cubic KCdF₃ / PBEsol+U / average volume per atom 16.9 A^3/atom [lab value: KCdF3 (Pnma): volume 16.13 Å³/atom (diffraction)]
ordered InP₀.₅As₀.₅ in R3m / GFN1-xTB (tight binding) / average volume per atom 27.2 A^3/atom